formula & symmetry & method & result & observed \\
\hline
NaMgBO$_3$ & C2/c & DFT (r2SCAN) & volumetric mass density 2.97 g/cm^3; energy relative to the most stable decomposition products -5 meV atom⁻¹; cohesive energy E$_c$ 5.54 eV atom⁻¹ & - \\
lutetium oxide chloride & R-3m & rev-vdW-DF2 & volumetric mass density 6.80 g/cm^3 & - \\
Pb$_7$Mn$_2$O$_{11}$ & R3 & r²SCAN+U & magnetic moment 0.00 μB/atom & - \\
dibarium ferrite & I4/mmm & r²SCAN+U & max. atomic moment 3.66 Bohr magnetons; μ_0M_s 0.00 T; lowest energy among non-FM spin configurations, referenced to FM -288 meV per magnetic atom & BaFeO2.5 (monoclinic vacancy-ordered perovskite, P21/c): ordered moment 3.8 μB (for Fe, 300 K, neutron powder diffraction) \\
Rb2SeO3 & P-3m1 & G0W0 with the Bethe-Salpeter equation (from r²SCAN) & lowest direct exciton energy (G0W0+BSE) 5.48 eV; calculated exciton binding energy included in the optical gap 2.11 eV & - \\
GdRu$_4$Sn$_3$ & Im-3m & DFT (r2SCAN) & enthalpy of formation -0.24 eV atom⁻¹ & - \\
Ta$_3$Cr$_3$BP$_2$ & P-62m & DFT (r2SCAN) & magnetic moment 0.00 μB/atom & - \\
LuBiSe$_3$ & P2$_1$/m & an optimally tuned hybrid (PBE-based, with a spin-orbit correction) & calculated E$_g$,dir − E$_g$,fund (OT hybrid functional) 0.00 eV & - \\
GeSi & R-3m & hybrid DFT (HSE06) & calculated E$_{gap}$ 0.94 eV & Si0.5Ge0.5 (alloy, amorphous): optical gap 1.43 eV (film, hydrogenated a-Si,Ge:H, about 50 at.% Ge, magnetron sputtered, Tauc plot) \\
Fe$_2$Ga$_2$TiN$_5$ & P1 & DFT (r2SCAN) & enthalpy of formation -0.59 eV atom⁻¹ & - \\
ZnMn$_4$S$_5$ & R3m & r²SCAN+rVV10 & enthalpy of formation -1.07 eV atom⁻¹ & - \\
Li$_2$CoSnO$_4$ & P2/c & r²SCAN+U & calculated E$_{gap}$ 2.76 eV & - \\
Ca2AlF7 & Cc & DFT-PBE & magnetic moment 0.00 μB/atom & - \\
trichromium tetroxide & I4$_1$/amd & DFT (r2SCAN) & max. atomic moment 2.96 Bohr magnetons; μ_0M_s 0.00 T; lowest energy among non-FM spin configurations, referenced to FM -44 meV per magnetic atom & - \\
TlGaF$_4$ & I4/mcm & DFT (r2SCAN) & enthalpy of formation -2.63 eV atom⁻¹ & - \\
cobalt(III) oxyhydroxide & R3m & DFT (r2SCAN) & K$_0$ 151 GPa & - \\